Computed values

MgCr3VSe8 (R3m); DFT-PBEsol; max. atomic spin moment m_s 2.760 μB
Be₂HgSe₃ (Cc); DFT-HSE06; computed lowest direct band-gap energy E_dir 2.589 eV
TiFe4Ir (F-43m), +1.2% uniaxial strain along [001]; MACE-MPA-0 (machine-learned potential); E_strain 1.146 meV/atom; σ (uniaxial, tension positive) 2.392 GPa
Rb₂UBr₆ (Fm-3m), (001) in-plane biaxial strain of +1.5%; v2-sregTM; magnetic moment per atom 0.2 μB per atom
InAl₂As₃ (Cc); DFT-HSE06; volume per atom 25 Å3/atom
Ru₄AuGa₅ (P4/mmm); PET-MAD-S 1.6 (machine-learned potential); E_f -0.3 eV per atom
Au₄Ge (P4/nbm); PBEsol+SOC; computed E_g 0.0 eV
NbMoSe₄ (P-3m1), under uniaxial strain of -3% in the [11-20] direction; TASK; density of states within about 0.4 eV of the Fermi energy 0.363 states/eV per atom
LuNiGa5 (P4/mmm); DFT-r2SCAN; E_f -0.5 eV per atom
Co₂NiAgAl₄ (Pmm2), lattice parameters set to Co₂NiCuAl₄ values; MACE-MPA-0 (machine-learned potential); B_0 217 GPa
Pb₂AlNbO₆ (Fm-3m); vdW-DF2; elastic constant C44 104.4 GPa; Poisson's ratio from the Hill-averaged bulk and shear moduli 0.282; v_L (polycrystal) 5.719 km s⁻¹; aggregate shear-wave velocity V_S 3.152 km s⁻¹; Debye temperature (elastic) 445.1 K
AgIn2Bi (R3m); SevenNet-0 (machine-learned potential); lowest zone-center optical phonon frequency (negative if imaginary) 42.10 cm⁻¹
Ga₄NP₂Sb (Pm); DFT-HSE06; density of states within about 0.2 eV of the Fermi energy 0.076 states/eV per atom
TaCo₄Al₃ (I4/mmm); TM; volume per atom 12 Å3/atom
SrCu₂GeSb₂ (P-3m1), (0001) in-plane biaxial strain of -1%; DFT-PBEsol; volume per atom 22 Å3/atom
chalcopyrite lithium indium telluride (I-42d); DFT-PBEsol; ρ 4.826 g/cc; mean nearest-neighbor separation 2.746 Å; cell parameter a 6.419 Å; lattice constant c 12.59 Å; average distance from the In site to its 4 nearest neighbors 2.796 Å; vs observed: density 4.87 g/cm³ (tetragonal), a = 6.418, c = 12.498 Å (chalcopyrite)
FeIr₆Cu (P4/mmm); PET-OMat-S (machine-learned potential); elastic constant C44 159.2 GPa; Poisson's ratio from the Hill-averaged bulk and shear moduli 0.303; v_L (polycrystal) 4.936 km s⁻¹; aggregate shear-wave velocity V_S 2.624 km s⁻¹; Debye temperature (elastic) 363.4 K
LaAu4Ga3 (P4/mmm); DFT-HSE06; B_0 96 GPa
HfAu₄Cd (C2/m); HISS; density of states within about 0.2 eV of the Fermi energy 0.260 states/eV per atom
FePt₂Co₆ (C2/m); DFT-r2SCAN; magnetic moment per atom 1.7 μB per atom
Ti₃TaSe₈ (P-3m1), lattice parameters set to Hf₃TaSe₈ values; MS-B86bl; density of states within about 0.4 eV of the Fermi energy 0.435 states/eV per atom
TlSbF₄ (C2); DFT-HSE06; computed lowest direct band-gap energy E_dir 5.112 eV
NbMoSi2C4 (P3m1), P3m1 order with 10% unlike pairs; DFT-HSE06 (remark: doubtful: it includes the strain energy of another functional's geometry); E − E(P3m1 order, 40% unlike pairs) -122.6 meV/atom
PuPt₃ (Pm-3m); DFT-PBEsol; volume per atom 17 Å3/atom; vs observed: volume 17.32 Å³/atom (diffraction)
ScInAlN3 (P3m1), +2.4% uniaxial strain along [0001], other dimensions held; DFT-HSE06; computed lowest direct band-gap energy E_dir 1.855 eV
Co₆AgRu₂Al₆ (Fmmm); DFT-PBEsol; E_f -0.4 eV per atom
tetragonal CHN (I4mm), external pressure of 1 GPa; r²SCAN+rVV10 (remark: doubtful); hole effective mass m_h* harmonically averaged over directions 2.245 m0
HfSn₄S₄Se₆ (P3m1); HSE06+D3(BJ); onset of the high-absorption region (α ≥ 10/μm) 2.499 eV; R(589 nm) 28.99 %; real refractive index (589 nm) 3.329; 589 nm extinction coefficient 0.108; real refractive index (193 nm) 2.628; 193 nm extinction coefficient 2.324
Mg4ZrAg5 (P4/mmm); SevenNet-0 (machine-learned potential); polycrystalline shear modulus in the Voigt-Reuss-Hill approximation 13.09 GPa; isotropic Young's modulus in the Voigt–Reuss–Hill (VRH) scheme 36.85 GPa; elastic constant C11 75.84 GPa; elastic constant C12 57.67 GPa; elastic constant C13 65.50 GPa; elastic constant C33 70.71 GPa
molybdenum diphosphide (Cmc2₁), (001) in-plane biaxial strain of -0.8%; DFT-HSE06; density of states within about 0.2 eV of the Fermi energy 0.111 states/eV per atom; E_strain 2.423 meV/atom; average of the two in-plane principal stresses (tension taken as positive) -3.454 GPa
CuRuAl₁₂ (R-3); DFT-PBEsol; density of states within about 0.4 eV of the Fermi energy 0.349 states/eV per atom
cubic Laves phase EuRh₂, (001) in-plane biaxial strain of -3.6%; DFT-r2SCAN; magnetic moment per atom 2.1 μB per atom